YAlTeO6 in P312, trigonal / HSE06 / volume: 11.8 Å^3/atom
NaYFe2O6 in P21/m, monoclinic / r2SCAN+U / volume: 10.6 Å^3/atom
Rb2TaNbO6 in R3m / r2SCANh / theoretical energy band gap: 3.77 eV
Al3CrO6 in R32, rhombohedral / r2SCAN+U / maximum on-site magnetic moment: 2.40 Bohr magnetons / μ0M: 0.00 T / ferromagnetic stabilization energy relative to the lowest competing magnetic order: -29 meV per magnetic atom
Na3FeO2 in Fmmm, orthorhombic / r2SCAN / maximum on-site magnetic moment: 2.59 Bohr magnetons / μ0M: 0.00 T
SrLaFeO4 in P4/mmm, tetragonal / r2SCAN+U / net spin moment: 0.00 μ_B/atom
CoWI5 in Ama2, orthorhombic, element: W / PBEsol+U+V (U and V by linear response) / maximum local magnetic moment (PBEsol+U+V): 2.59 Bohr magnetons
LiInHfO4 in Imma, orthorhombic / r2SCAN / volume: 12.9 Å^3/atom
Hf4NiPd in P4/nbm, tetragonal / PBE / shear modulus: 20 GPa / Young's modulus: 56 GPa
Sr3MnNb2O9 in P-3m1, trigonal / r2SCAN+U / mass per unit volume: 5.39 g/cc / energy relative to the most stable decomposition products: -13 meV per atom
Ba3N2 in P-3m1, trigonal / r2SCAN / formation energy per atom: -0.54 eV per atom; vs measured: Ba3N2 (phase not stated): formation enthalpy = -364 kJ/mol (298 K)
MgMn2P2 in P-3m1, trigonal / r2SCAN+rVV10 / mass per unit volume: 3.77 g/cc / energy relative to the most stable decomposition products: 21 meV per atom / E_coh: 3.81 eV per atom
La2AlO3N in I4mm, tetragonal / r2SCAN / ⟨ħω_LO⟩: 67 meV
Mn2SbAs in P-6m2, hexagonal / r2SCAN / maximum on-site magnetic moment: 3.84 Bohr magnetons / μ0M: 1.11 T / Fermi-level spin polarization magnitude: 5 % / ferromagnetic stabilization energy relative to the lowest competing magnetic order: 25 meV per magnetic atom
LiLuO2 in C2/c, monoclinic / HSE06 / net spin moment: 0.00 μ_B/atom
Cs2LiGdCl6 elpasolite / r2SCAN+rVV10 / ΔE_hydrolysis (to HCl): 0.31 eV per H₂O
Na3CuMn2Te4 in Cm / r2SCAN / energy relative to the most stable decomposition products: 44 meV per atom
CaAgAuAl2 in P4/nmm, tetragonal / r2SCAN / volume: 20.3 Å^3/atom
As2Se3 in C2, monoclinic / rev-vdW-DF2 / volume: 25.8 Å^3/atom; vs measured: As2Se3 (P21/c): volume = 25.62 Å³/atom (diffraction)
TaN in P63/mmc, no spin / r2SCAN / volume: 10.6 Å^3/atom; vs measured: TaN (P63/mmc): volume = 9.89 Å³/atom (diffraction)
Ba3Fe2O6 in I4/mmm, tetragonal / r2SCAN+U / volume: 15.7 Å^3/atom
LiCuMn3Se4 in Pccm, orthorhombic / r2SCAN / mass per unit volume: 4.48 g/cc / energy relative to the most stable decomposition products: 40 meV per atom / E_coh: 3.66 eV per atom
Ca5Se4I2 in R3m, rhombohedral / r2SCAN+rVV10 / net spin moment: 0.00 μ_B/atom
K3PrS3 in R3c, rhombohedral, gap: HSE06, wavelength: 589, thickness: 500 / PBE with independent particles and HSE06's gap / IPA optical dielectric constant: 4.43
CsAu2TaTe4 in P2, monoclinic / r2SCAN / theoretical energy band gap: 0.93 eV
La2Co4SnGe3 in P4mm / r2SCAN / mass per unit volume: 7.84 g/cc / E_coh: 4.61 eV per atom
LiTl3SiS4 in R3m, rhombohedral / PBE / net spin moment: 0.00 μ_B/atom
Sr2BeP2 in Ibam, orthorhombic / LAK / volume: 23.6 Å^3/atom
IrAu4Zn5 in Amm2 / r2SCAN / formation energy per atom: -0.23 eV per atom
Na2FeRhO4 in R-3m / r2SCAN+U / mass per unit volume: 5.21 g/cc / energy relative to the most stable decomposition products: 4 meV per atom
alpha-PbF2 in Pnma / G0W0 with spin-orbit coupling / theoretical energy band gap: 6.32 eV; vs measured: PbF2 (cubic, Fm-3m): band gap = 5.0 eV
ZrCrGe in Pnma, orthorhombic / r2SCAN / net spin moment: 0.00 μ_B/atom